We ran PBEsol on the platinum palladium nickel silicide PtPdNi2Si2 (#156) and found that its density of states within about 0.2 eV of the Fermi level is 0.400 states/eV per atom.
When 2H-copper(I) gallium oxide is calculated with r2SCAN+D3(BJ), the mean electron mass is 0.49 m_e.
When the scandium aluminum nitride Sc5Al3N8 (#6) (ε_biax = -1.6% in the (001) plane) is calculated with PBE, the computed band gap is 0.42 eV.
When the Fe-Mn-Cd-Pb compound FeMnCdPb (#99) is calculated with SevenNet-l3i5 (machine-learned potential), the energy of formation is 0.48 eV/atom.
When the Au-Ni-Sn compound AuNi3Sn4 (#51) is calculated with vdW-DF-cx, the density of states within about 0.4 eV of the Fermi level is 0.495 states/eV per atom.
Experimentally, ZrO2 (P42/nmc) has a volume of 11.16 Å³/atom (diffraction). When t-zirconium(IV) oxide is calculated with PET-MAD-S 1.6 (machine-learned potential), the volume is 11.3 Å³/atom.
We ran PBE on HgPbSSe (#156) and found that its elastic constant C11 is 44.43 GPa, its elastic constant C12 is 28.74 GPa, its elastic constant C13 is 29.73 GPa, its elastic constant C33 is 45.52 GPa and its elastic constant C44 is -8.64 GPa.
We ran PBE+U on Mn3NiSi2O8 (#74) and found that its lattice constant a is 5.879 Å, its lattice constant b is 11.85 Å and its lattice constant c is 8.654 Å.
When Hf5NbC3N3 (P3m1) is calculated with MACE-MPA-0 (machine-learned potential), the shear modulus (Hill average) is 168.1 GPa, the Young's modulus (Hill average) is 417.4 GPa, the elastic constant C11 is 496.2 GPa, the elastic constant C12 is 166.9 GPa, the elastic constant C13 is 155.2 GPa and the elastic constant C33 is 473.1 GPa.
When Hf3NbO8 (P-4m2) (+1.6% biaxial strain in the (110) plane, other dimensions held) is calculated with r²SCAN, the energy relative to the unstrained cell is 7.354 meV/atom and the mean in-plane stress, positive in tension is 6.904 GPa.
Experimentally, InSe (P63/mmc) has a band gap of 1.34 eV (as the energy of the lowest free exciton, at 17 K, by optical absorption, on a single crystal). When beta-indium(II) selenide (#194) is calculated with HSE06@PBE, the computed band gap is 0.99 eV.
We ran PBEsol on wurtz-stannite Li2CdSnS4 and found that its mean electron mass is 0.26 m_e.
We ran HSEsol on the strontium copper nitride SrCuN (#194) and found that its computed smallest direct gap is 0.616 eV.
When Ca2SbPSe6 (#225) is calculated with SevenNet-0 (machine-learned potential), the energy of formation is -0.55 eV/atom.
When sulvanite-type copper tantalum selenide ([111] axis strained uniaxially by +2.4%) is calculated with PBEsol, the volume is 22.1 Å³/atom.
We ran PBE+D3(BJ) on AlB5P6 (#38) and found that its density is 2.266 g/cm³, its mean distance to the nearest neighbour is 1.882 Å, its lattice constant a is 6.821 Å, its lattice constant b is 3.279 Å, its lattice constant c is 17.49 Å and its mean distance from the P site to its first shell of neighbours is 1.879 Å.
We ran MS2 on a 2D sheet of tungsten(IV) telluride (uniaxial strain of +4% in the sheet plane, transverse to the shortest primitive vector, no Poisson relaxation) and found that its work function is 4.58 eV.
Experiment gives unstrained HfN (rock salt, Fm-3m) a bulk modulus of 306 GPa (from single-crystal elastic constants). We ran PET-MAD-S 1.6 (machine-learned potential) on rock-salt hafnium(III) nitride (lattice parameters set to ScN values) and found that its bulk modulus is 272 GPa.
When Mo3ReS4Te4 (#6) is calculated with r²SCAN, the density of states within about 0.4 eV of the Fermi level is 0.304 states/eV per atom.
As measured, InP (F-43m) has a hole mass of 0.64 m_e (weighted average). When ZB indium monophosphide is calculated with PBE, the hole mass (harmonic mean over directions) is 0.096 m_e.
We ran Stillinger-Weber (force field) on Cd5SSe2Te2 (#160) and found that its bulk modulus is 49 GPa.
We ran r²SCAN on the lutetium gallium aluminum oxide LuGaAl2O6 (#146) and found that its energy of formation is -3.05 eV/atom.
We ran PBE on the barium bismuth tantalum oxide Ba2BiTaO6 (#123) (at a pressure of 6 GPa) and found that its lattice constant a is 4.265 Å, its lattice constant c is 8.560 Å, its density is 8.110 g/cm³, its mean distance to the nearest neighbour is 2.247 Å, its shortest distance from Ba to its first shell of neighbours is 3.012 Å and its longest distance from Ba to its first shell of neighbours is 3.031 Å.
When Nb2Pt3SSe9 (P3m1) is calculated with PBE+D3(BJ), the volume is 20.5 Å³/atom.